With r²SCAN, we obtain for ZrTaTi6Si8 in Pmm2 (at 12 GPa) a cell length a of 3.589 Å, a length of lattice vector b of 7.528 Å, a unit cell dimension c of 8.252 Å, a mass density of 5.839 g/cc, an avg. NN distance rNN of 2.591 Å and a distance from titanium to the closest atom in its first coordination shell of 2.550 Å.
With r²SCAN, we obtain for KBiHf2O6 in Pmm2 (+3% uniaxial strain along [010]) a cell length a of 4.051 Å, a length of lattice vector b of 8.525 Å, a unit cell dimension c of 4.110 Å, a mass density of 8.202 g/cc, an avg. NN distance rNN of 2.150 Å and a distance from hafnium to the closest atom in its first coordination shell of 1.990 Å.
With PBE, we obtain for ordered InP0.5As0.5 in P-4m2 a cell length a of 4.293 Å, a unit cell dimension c of 6.078 Å, a mass density of 4.975 g/cc and an avg. NN distance rNN of 2.615 Å.
Calculations on ordered K0.5Na0.5H2N in Pm (at 1.5 GPa) with r²SCAN yield a cell length a of 4.369 Å, a length of lattice vector b of 3.521 Å, a unit cell dimension c of 5.765 Å, a mass density of 1.776 g/cc, an avg. NN distance rNN of 1.393 Å and a distance from nitrogen to the closest atom in its first coordination shell of 1.023 Å.
With PBE, we obtain for Ti2IrNiSi2 in P21/m (-0.75% uniaxial strain along [001]) a cell length a of 6.241 Å, a length of lattice vector b of 3.770 Å, a unit cell dimension c of 7.109 Å, a mass density of 7.999 g/cc, an avg. NN distance rNN of 2.430 Å and a distance from silicon to the closest atom in its first coordination shell of 2.303 Å.
Calculations on Ruddlesden–Popper Li2SrNb2O7 in Cmcm with PBEsol yield a cell length a of 17.96 Å, a length of lattice vector b of 5.584 Å, a unit cell dimension c of 5.570 Å, a mass density of 4.748 g/cc, an avg. NN distance rNN of 2.001 Å and a distance from niobium to the closest atom in its first coordination shell of 1.860 Å. Experiment gives it a = 18.007, b = 5.598, c = 5.592 Å (diffraction, on the paper's own axes).
Calculations on ordered Sn0.5Ge0.5O2 in P21/c (-0.5% biaxial strain in the (001) plane) with PBE yield a cell length a of 5.513 Å, a length of lattice vector b of 4.670 Å, a unit cell dimension c of 5.567 Å, a mass density of 6.392 g/cc, an avg. NN distance rNN of 1.936 Å and a distance from germanium to the closest atom in its first coordination shell of 1.883 Å.
Calculations on sulvanite-type Cu3TaSe4 in P-43m (+0.8% uniaxial strain along [111]) with r²SCAN yield a cell length a of 5.674 Å, a mass density of 6.250 g/cc, an avg. NN distance rNN of 2.445 Å, a distance from selenium to the closest atom in its first coordination shell of 2.442 Å, a longest Se bond length in the first coordination shell of 2.457 Å and a mean lateral strain ε_lat of -0.207 %. In the lab, unstrained Cu3TaSe4 (P-43m) shows a = 5.662 Å (powder, X-ray diffraction).
Calculations on ordered Sc0.2In0.4Al0.4N in R3m with PBEsol yield a cell length a of 3.329 Å, a unit cell dimension c of 41.20 Å, a mass density of 5.021 g/cc and an avg. NN distance rNN of 1.991 Å.
With PBE, we obtain for Cr3SnN in R-3m a cell length a of 5.593 Å, a unit cell dimension c of 6.865 Å, a mass density of 7.734 g/cc, an avg. NN distance rNN of 2.142 Å, a distance from chromium to the closest atom in its first coordination shell of 1.979 Å and a longest Cr bond length in the first coordination shell of 1.979 Å.
With PBEsol, we obtain for 4H-Ge (-1% biaxial strain in the (0001) plane) a cell length a of 3.977 Å, a unit cell dimension c of 13.22 Å, a mass density of 5.330 g/cc, an avg. NN distance rNN of 2.445 Å, a distance from germanium to the closest atom in its first coordination shell of 2.445 Å and a longest Ge bond length in the first coordination shell of 2.475 Å. In experiments on unstrained Ge (4-layer polytype, P63/mmc), a = 3.99, c = 13.107 Å (powder X-ray diffraction refinement). In experiments on unstrained Ge (α, Fd-3m), the density is 5.32 g/cm³.
With PBE+U, we obtain for Ca3ScCoO6 in R-3c a cell length a of 9.225 Å and a unit cell dimension c of 10.58 Å.
Calculations on ordered In0.25Ga0.25Al0.5N in P3m1 with PBEsol yield a cell length a of 3.222 Å, a unit cell dimension c of 21.13 Å, a mass density of 5.149 g/cc and an avg. NN distance rNN of 1.929 Å.
Calculations on MgVAsO6 in Cm (-0.75% uniaxial strain along [001]) with r²SCAN yield a cell length a of 9.558 Å, a length of lattice vector b of 3.604 Å, a unit cell dimension c of 6.529 Å, a mass density of 3.737 g/cc, an avg. NN distance rNN of 1.731 Å and a distance from arsenic to the closest atom in its first coordination shell of 1.650 Å.
Calculations on Nd3MnBi5 in P63/mcm with PBE yield a cell length a of 9.641 Å and a unit cell dimension c of 6.562 Å. When it is measured, a = 9.544, c = 6.409 Å (193 K, diffraction).
Calculations on NaV2TiF11 in C2/m with PBE+U yield a cell length a of 8.838 Å, a length of lattice vector b of 6.872 Å, a unit cell dimension c of 7.269 Å and a conventional-cell β of 114.5 deg.
With PBEsol, we obtain for rutile WO2 (-1.2% biaxial strain in the (001) plane) a cell length a of 4.907 Å, a unit cell dimension c of 2.699 Å, a mass density of 11.03 g/cc, an avg. NN distance rNN of 1.951 Å, a distance from oxygen to the closest atom in its first coordination shell of 1.951 Å and a longest O bond length in the first coordination shell of 2.032 Å. As measured, unstrained WO2 (monoclinic, P21/c) has a density of 10.8 g/cm³ (298 K).
Calculations on Ca2InMnO5 in Ima2 with PBE+U yield a cell length a of 15.86 Å, a length of lattice vector b of 5.618 Å and a unit cell dimension c of 5.448 Å.
With PBE, we obtain for InGa2Bi3 in I-4m2 a cell length a of 4.652 Å, a unit cell dimension c of 19.81 Å, a mass density of 6.826 g/cc, an avg. NN distance rNN of 2.831 Å, a distance from indium to the closest atom in its first coordination shell of 2.938 Å and a longest In bond length in the first coordination shell of 2.938 Å.
Calculations on LaCuOSe in P4/nmm (-1.6% biaxial strain in the (001) plane) with PBEsol yield a cell length a of 3.952 Å, a unit cell dimension c of 8.808 Å, a mass density of 7.179 g/cc, an avg. NN distance rNN of 2.410 Å, a distance from copper to the closest atom in its first coordination shell of 2.477 Å and a longest Cu bond length in the first coordination shell of 2.477 Å. In experiments on unstrained LaCuOSe (P4/nmm), a = 4.067, c = 8.801 Å.
Calculations on Nb6AsP5 in C2 with PBE yield a cell length a of 4.762 Å, a length of lattice vector b of 11.47 Å, a unit cell dimension c of 7.515 Å, a mass density of 6.704 g/cc, an avg. NN distance rNN of 2.537 Å and a conventional-cell β of 108.2 deg.
Calculations on LiCuBi2S6 in R3 (+2.4% biaxial strain in the (0001) plane) with PBEsol yield a cell length a of 6.677 Å, a unit cell dimension c of 16.63 Å, a mass density of 5.283 g/cc, an avg. NN distance rNN of 2.459 Å, a distance from sulfur to the closest atom in its first coordination shell of 2.373 Å and a longest S bond length in the first coordination shell of 2.776 Å.
Calculations on RhCd2 in P4/mmm (+1.6% biaxial strain in the (001) plane) with PBEsol yield a cell length a of 4.589 Å, a unit cell dimension c of 2.959 Å, a mass density of 8.734 g/cc, an avg. NN distance rNN of 2.730 Å, a distance from cadmium to the closest atom in its first coordination shell of 2.730 Å and a longest Cd bond length in the first coordination shell of 3.245 Å.
With PBE, we obtain for Ga4AsSb3 in P3m1 a cell length a of 4.303 Å, a unit cell dimension c of 14.18 Å, a mass density of 5.252 g/cc and an avg. NN distance rNN of 2.612 Å.
Calculations on Sc2AlN3 in Immm (+0.5% biaxial strain in the (001) plane) with r²SCAN yield a cell length a of 3.082 Å, a length of lattice vector b of 4.459 Å, a unit cell dimension c of 9.172 Å, a mass density of 4.187 g/cc, an avg. NN distance rNN of 2.133 Å and a distance from scandium to the closest atom in its first coordination shell of 2.168 Å.
With PBE+D3(BJ), we obtain for WReS2Se2 in Pm a cell length a of 5.550 Å, a length of lattice vector b of 3.185 Å, a unit cell dimension c of 12.47 Å, a mass density of 8.920 g/cc, an avg. NN distance rNN of 2.432 Å and a conventional-cell β of 90.68 deg.
Calculations on ordered Y3Sc0.5Al0.5N4 in P2/m (+1% uniaxial strain along [100]) with PBEsol yield a cell length a of 5.873 Å, a length of lattice vector b of 3.330 Å, a unit cell dimension c of 11.01 Å, a mass density of 5.612 g/cc, an avg. NN distance rNN of 2.335 Å and a distance from scandium to the closest atom in its first coordination shell of 2.273 Å.
With PBEsol, we obtain for Ti2CdSi in Pmmm a cell length a of 2.868 Å, a length of lattice vector b of 3.807 Å, a unit cell dimension c of 5.857 Å, a mass density of 6.133 g/cc, an avg. NN distance rNN of 2.720 Å and a distance from cadmium to the closest atom in its first coordination shell of 2.868 Å.
Calculations on Nb3W2Mo2 in Fmm2 with r²SCAN yield a cell length a of 3.203 Å, a length of lattice vector b of 4.540 Å, a unit cell dimension c of 32.10 Å, a mass density of 11.93 g/cc, an avg. NN distance rNN of 2.743 Å and a distance from niobium to the closest atom in its first coordination shell of 2.778 Å.
Calculations on EuCo3Ga2 in P6/mmm with PBE+U yield a cell length a of 9.151 Å and a unit cell dimension c of 3.885 Å.
With PBE, we obtain for PtPdSi2 in Pmc21 a cell length a of 3.557 Å, a length of lattice vector b of 6.085 Å, a unit cell dimension c of 5.624 Å, a mass density of 9.757 g/cc, an avg. NN distance rNN of 2.447 Å and a distance from silicon to the closest atom in its first coordination shell of 2.428 Å.
With PBEsol, we obtain for zinc-blende InSb in F-43m (-1.6% uniaxial strain along [111]) a cell length a of 6.506 Å, a mass density of 5.707 g/cc, an avg. NN distance rNN of 2.807 Å, a distance from indium to the closest atom in its first coordination shell of 2.807 Å, a longest In bond length in the first coordination shell of 2.821 Å and a mean lateral strain ε_lat of 0.407 %. Measurements on unstrained InSb (cubic, F-43m) find a density of 5.775 g/cm³ (300 K). Measurements on unstrained InSb (zinc blende, F-43m) find a = 6.47 Å (principal phase of zone-levelled In-Sb-Te ingot, X-ray diffraction).